Computed values

At the PBEsol level, B substituting for C in Na2CO3 (C2/m) (25% B) shows a lattice constant a of 8.886 Å, a lattice constant b of 5.333 Å, a lattice constant c of 6.009 Å, a mean distance from the doped site to its 3 nearest neighbours of 1.365 Å and a change in volume per atom of 1.017 %.
According to PBE, ordered Si₀.₅Ge₀.₅ (P3m1, no. 156) has a lattice constant a of 3.954 Å and a lattice constant c of 6.519 Å.
According to r2SCAN, BiCuSeO (P4/nmm, no. 129) has a lattice constant a of 3.922 Å, a lattice constant c of 9.023 Å, a density of 8.795 g/cm³, a mean distance to the nearest neighbour of 2.417 Å and a shortest distance between two atoms of 2.330 Å. Measurements on it find a = 3.928, c = 8.931 Å (tetragonal layered, LaFeAsO-type, 298 K, powder XRD) and a density of 8.9 g/cm³ (298 K, theoretical density from unit cell).
At the r2SCAN level, Cd substituting for In (site 2 of 6) in In6As5Sb (P3m1) (16.7% Cd) shows a lattice constant a of 4.325 Å, a lattice constant c of 21.80 Å, a mean distance from the doped site to its 4 nearest neighbours of 2.664 Å and a change in volume per atom of -0.635 %.
At the PBE level, PtCu3 (Pm-3m) shows a lattice constant a of 3.727 Å. In the lab, PtCu3 (Pm-3m) shows a = 3.717 Å (cubic).
According to PBEsol, RuNiSi₂ (P4/mmm, no. 123) has a lattice constant a of 2.909 Å, a lattice constant c of 5.514 Å, a density of 7.685 g/cm³, a mean distance to the nearest neighbour of 2.454 Å and a shortest distance between two atoms of 2.431 Å.
At the PBE level, a Ga_Al center (site 3 of 4) in InAl₂N₃ (P3m1, no. 156) (on 1 of 12 sublattice sites) shows a lattice constant a of 3.273 Å, a lattice constant c of 16.04 Å, a mean distance from the doped site to its 4 nearest neighbours of 2.012 Å and a change in volume per atom of 0.519 %.
At the PBE+D3(BJ) level, a S_Br center in VBrCl (Cm, no. 8) (on 1 of 12 sublattice sites) shows a lattice constant a of 6.022 Å, a lattice constant b of 3.657 Å, a lattice constant c of 5.994 Å, a mean distance from the doped site to its 3 nearest neighbours of 2.328 Å and a change in volume per atom of -1.164 %.
At the PBE level, Cu₃SSe₂ (Cmcm, no. 63) shows a lattice constant a of 3.857 Å, a lattice constant b of 6.926 Å and a lattice constant c of 17.09 Å.
At the r2SCAN level, an Al_Zn center in defect chalcopyrite zinc gallium sulfide (I-4, no. 82) (on 1 of 5 sublattice sites) shows a lattice constant a of 5.348 Å, a lattice constant c of 10.40 Å, a mean distance from the doped site to its 4 nearest neighbours of 2.275 Å and a change in volume per atom of 1.667 %.
At the PBEsol level, V₂SbTeS (P2₁/m, no. 11) shows a lattice constant a of 6.592 Å, a lattice constant b of 3.310 Å, a lattice constant c of 9.030 Å, a density of 6.747 g/cm³, a mean distance to the nearest neighbour of 2.452 Å and a β of the conventional cell of 106.8 °.
According to PBEsol, MoP (molybdenum monophosphide) (P3m1, no. 156) has a lattice constant a of 3.209 Å and a lattice constant c of 3.172 Å.